{"compound": "Y2GaAlP4", "space_group": "Cm", "method": "DFT-PBEsol", "calculated Eg [eV]": 0.80}
{"compound": "CdZnSSe", "space_group": "Pmm2", "system": "at a pressure of 1 GPa", "lab value": "Cd0.5Zn0.5S0.5Se0.5 (wurtzite, P63mc): band gap = 2.43 eV (film, 300 K, optical transmission)", "method": "GLLB-SC", "calculated Eg [eV]": 2.10}